DFT results

tetragonal YbFCl (P4/nmm, tetragonal) by HSE06 (remark: doubtful: two programs disagree under PBEsol) → lattice constant a 3.768 Å, c-axis length 6.843 Å, density ρ 7.778 g/cm^3, average nearest-neighbor distance 2.483 Å, smallest first-neighbour distance of fluorine 2.281 Å, longest F–neighbour distance in the first coordination sphere 2.281 Å [experimental value: a = 3.94, c = 6.825 Å (PbFCl type (matlockite))]
cubic LiCu₃ (Pm3̄m, cubic) by PBEsol → isotropic Poisson ratio (VRH) 0.328, polycrystalline P-wave velocity 4.816 km/s, polycrystalline shear wave velocity 2.438 km/s, elastic Debye temperature θ_D 359.6 K
cubic GaMn₂Ti (Fm3̄m, cubic), same cell size and shape as TiRu₂Ga by PBEsol (remark: doubtful) → electronic DOS in a window of about ±0.2 eV centered on the Fermi energy 0.614 states/eV per atom, average band velocity magnitude at E_F 1.831 10⁵ m/s, spin polarization ratio near the Fermi energy -69.79 %, Voigt–Reuss–Hill shear modulus 65.87 GPa, E_VRH 165.5 GPa, C11 177.1 GPa
MnTiF6 (Fm-3m) by WC → volume 15.5 Å3/atom
monoclinic PtFe₃ (P2/m, monoclinic), same cell size and shape as Fe₃Ni by BEEF-vdW → magnetization M 2.06 μB/atom [experimental value: unstrained Fe0.75Pt0.25 (Pm-3m): saturation moment per atom 2.15 μB]
tetragonal Al₂NiIr₂MnZr₂ (P4̄m2, tetragonal) by HSE06 (remark: without LO-TO splitting) → highest-frequency Γ mode without LO–TO splitting 350 cm-1
orthorhombic NiPtCoSi₃ (Pmm2, orthorhombic), (100)-plane biaxial strain: +1%, cell clamped out of plane by PBEsol → electronic DOS in a window of about ±0.2 eV centered on the Fermi energy 0.558 states/eV per atom, E_strain 3.098 meV atom⁻¹, average in-plane stress (σ_xx + σ_yy)/2 (tensile > 0) 3.710 GPa
NpCo2 (Fd-3m), +1.5% biaxial strain in the (001) plane by PBEsol (remark: doubtful) → spin polarization ratio near the Fermi energy 59.59 %